Computed values

[r²SCAN] kesterite Cu2ZnSnSe4 (space group I-4) (remark: without scattering by electrons): phononic thermal conductivity κ_ph parallel to the crystallographic a axis at 300 K from the BTE at the r2SCAN level = 7.03 W/(m·K), κ_ph(300 K) parallel to b from the Peierls–Boltzmann equation at the r²SCAN level = 7.03 W/(m·K), κ_L along c at 300 K (r2SCAN-BTE) = 7.44 W/(m·K), lattice contribution to the thermal conductivity at 300 K (directional average, single isotope per element, r2SCAN + BTE) = 7.23 W/(m·K), largest eigenvalue of κ_lat (r2SCAN, phonon BTE, T = 300 K) = 7.44 W/(m·K) [measured: thermal conductivity 3.75 W/(m K) (at slightly above 300 K, on a pressed powder), thermal conductivity 3.2 W/(m K)]
[r²SCAN] ZnAlSbTe (space group Pmc21): density ρ = 4.89 g cm⁻³, decomposition energy (negative if stable) = 9 meV/atom, cohesive energy E_c = 2.88 eV/atom
[r²SCAN+rVV10] ZrSBr (001) surface (space group Pmmn): surface energy = 0.1 J m-2
[r²SCAN] Cd2ZrO4 (space group C2/m): K_0 = 88 GPa
[revTPSS] Ta5W (space group C2/m): net magnetic moment μ = 0.0 μ_B/atom
[MPB, on r²SCAN with the gap of HSE06] Na2Cu2HfS4 (space group C2/m): smallest distance between the centers of two waveguides for 1310 nm light = 1196 nm
[r²SCAN+rVV10] Y5InSe4 (space group I4/m): calculated bandgap energy = 0.0 eV
[r²SCAN] Zr2Ge (space group P-62m): 300 K resistivity of 8-nm-wide square nanowires calculated with the r²SCAN functional = 29.3 μΩ-cm
[GGA-PBEsol] Pd4Cu3Al2 (109) surface (space group I4/mmm): E_vac − E_F = 4.9 eV
[r²SCAN] Au2HfIn (space group Fm-3m): average volume per atom = 19 Å3/atom [measured: volume 17.28 Å³/atom (diffraction)]
[PBEsol, with independent particles] Sc4ZnS2 (space group Cmcm), gap: HSE06: thickness giving an optical density (OD) of 3 at a wavelength of 193 nm = 69 nm, film refractive index at 193 nm = 1.56, film k at 193 nm = 1.58
[HSE06 with spin-orbit coupling where it matters, at 300 K] Cu6SnWSe8 (space group F-43m): m*_DOS,h (HSE06) = 1.36 m_0